- orthorhombic MgMnSiO4 (magnesium manganese silicate) (space group #74): DFT-r2SCAN largest atom-resolved magnetic moment 4.07 μ_B, J_s 0.00 T, energy of the lowest non-ferromagnetic order relative to the ferromagnetic state -58 meV per magnetic atom
- trigonal Fe7Co2 (space group #164): DFT-r2SCAN largest atom-resolved magnetic moment 2.88 μ_B, J_s 2.50 T, absolute DOS spin polarization at E_F 22 %, energy of the lowest non-ferromagnetic order relative to the ferromagnetic state 149 meV per magnetic atom
- monoclinic Mg4FeO5 (space group #12): r2SCAN+U largest atom-resolved magnetic moment 3.41 μ_B, J_s 0.00 T, energy of the lowest non-ferromagnetic order relative to the ferromagnetic state -3 meV per magnetic atom
- UIrGe (space group Pnma): DFT-r2SCAN largest atom-resolved magnetic moment 1.94 μ_B, J_s 0.00 T, absolute DOS spin polarization at E_F 0.00 %, energy of the lowest non-ferromagnetic order relative to the ferromagnetic state -48 meV per magnetic atom; vs expt.: ordered moment 0.36 μB (TiNiSi type, single crystal, for U, neutron diffraction)
- cubic Y3NbO (space group #221): r2SCAN+rVV10 largest atom-resolved magnetic moment 0.91 μ_B, J_s 0.11 T, absolute DOS spin polarization at E_F 44 %, energy of the lowest non-ferromagnetic order relative to the ferromagnetic state 17 meV per magnetic atom
- monoclinic SrYPd (space group #14): DFT-r2SCAN largest atom-resolved magnetic moment 0.07 μ_B, J_s 0.04 T, absolute DOS spin polarization at E_F 0.00 %
- perovskite strontium cobaltite: DFT-r2SCAN largest atom-resolved magnetic moment 2.28 μ_B, J_s 0.64 T, absolute DOS spin polarization at E_F 62 %, energy of the lowest non-ferromagnetic order relative to the ferromagnetic state 35 meV per magnetic atom; vs expt.: ordered moment 2.5 μB (cubic perovskite, single crystal, for Co, high-pressure synthesis), net moment 0.5 μB/atom (on a bulk sample)
- monoclinic Sr2HoMoO6 (space group #14): DFT-r2SCAN (remark: 4f moments left out; the magnetic order is undecided) largest atom-resolved magnetic moment 0.52 μ_B, J_s 0.08 T, energy of the lowest non-ferromagnetic order relative to the ferromagnetic state 1 meV per magnetic atom
- FeNi8 (space group I4/mmm): DFT-r2SCAN largest atom-resolved magnetic moment 3.11 μ_B, J_s 1.05 T, absolute DOS spin polarization at E_F 58 %, energy of the lowest non-ferromagnetic order relative to the ferromagnetic state 57 meV per magnetic atom
- CaYO2(O2) (space group Cm): DFT-r2SCAN largest atom-resolved magnetic moment 0.31 μ_B, J_s 0.00 T, energy of the lowest non-ferromagnetic order relative to the ferromagnetic state -2 meV per magnetic atom
- monoclinic LiMnCl3 (space group #12): DFT-r2SCAN largest atom-resolved magnetic moment 4.44 μ_B, J_s 0.00 T, energy of the lowest non-ferromagnetic order relative to the ferromagnetic state -1 meV per magnetic atom
- monoclinic MgRuO4 (space group #13): DFT-r2SCAN largest atom-resolved magnetic moment 0.82 μ_B, J_s 0.00 T, energy of the lowest non-ferromagnetic order relative to the ferromagnetic state -55 meV per magnetic atom
- tetragonal YCo2Ge2 (space group #139): r2SCAN+rVV10 largest atom-resolved magnetic moment 0.88 μ_B, J_s 0.00 T, absolute DOS spin polarization at E_F 0.00 %, energy of the lowest non-ferromagnetic order relative to the ferromagnetic state -26 meV per magnetic atom
- triclinic Sr12Co10O27 (space group #1): r2SCAN+U largest atom-resolved magnetic moment 2.61 μ_B, J_s 0.00 T, energy of the lowest non-ferromagnetic order relative to the ferromagnetic state -60 meV per magnetic atom
- rhombohedral Li2MoBr6 (space group #148): r2SCAN+U+rVV10 largest atom-resolved magnetic moment 1.65 μ_B, J_s 0.10 T, energy of the lowest non-ferromagnetic order relative to the ferromagnetic state 3 meV per magnetic atom
- tetragonal YCo9Si4 (space group #140): DFT-r2SCAN largest atom-resolved magnetic moment 1.65 μ_B, J_s 0.69 T, absolute DOS spin polarization at E_F 58 %, energy of the lowest non-ferromagnetic order relative to the ferromagnetic state 21 meV per magnetic atom; vs expt.: net moment 0.114 μB/atom (roughly, at 2 K, from an Arrott plot of magnetisation, on a polycrystal)